1. NV2Zr (Cmmm, no. 65): rMS-RPBEl ΔEf -0.7 eV per atom
2. CrPdFe2Ni2 (Imm2): PBEsol+DMFT (remark: not the ground state) largest persistent d-electron local moment in the paramagnet 4.145 Bohr magnetons, highest instantaneous on-site magnetic moment of the d electrons 4.267 Bohr magnetons
3. Ge2HfNb2Ta (I4mm, no. 107): DFT (PBEsol) ΔEf -0.5 eV per atom
4. SnPtS2TeSe (C2/m): HSE12s calculated VBM–CBM gap 1.0 eV
5. Ti2PtAl3 (R-3m): SevenNet-0 (machine-learned potential) lowest ω_opt(Γ) (< 0 if imaginary) 81.07 cm-1
6. ordered In0.625Al0.375N (Cm, no. 8): r2SCAN+SOC (remark: doubtful: it includes the strain energy of another functional's geometry) ΔEf -0.6 eV per atom
7. FeSiSn (I4/mmm, no. 139): LAK total magnetic moment per atom 0.4 μB per atom
8. CoSiTi (P-62m, no. 189): DFT (LDA) density of states N(E) averaged over approximately EF ± 0.2 eV 0.724 states/eV per atom
9. Cu2Pt (Cmcm, no. 63): EAM (force field) (remark: without LO-TO splitting) highest optical phonon frequency at Γ 257 cm-1
10. NiO (nickelous oxide) (R-3m, no. 166), uniaxial strain ∥ [1-100]: -2%: r2SCANh atomic volume 9 Å³ per atom [expt.: unstrained NiO (Fm-3m): volume 9.11 Å³/atom (diffraction)]
11. Pb2S3Tl2 (C2/m, no. 12): hybrid DFT (HSE06) calculated minimum direct energy gap 1.322 eV
12. HfLa4 (R-3m, no. 166), P = 2 GPa: DFT (PBEsol) lowest ω_opt(Γ) (< 0 if imaginary) 28.44 cm-1
13. cubic double perovskite strontium aluminum niobate, -1% (110) biaxial strain: DFT (PBEsol) atomic volume 12 Å³ per atom
14. PtY (Cmcm, no. 63): rev-vdW-DF2 atomic volume 22 Å³ per atom
15. Ni2Ag2SnSb (P4mm), on the lattice of Ag2Au2SnSb: DFT (r2SCAN) (remark: without LO-TO splitting) highest optical phonon frequency at Γ 142 cm-1
16. MgSSe2Zn2 (I-4m2, no. 119), +2% (100) biaxial strain: N12-SX calculated minimum direct energy gap 2.948 eV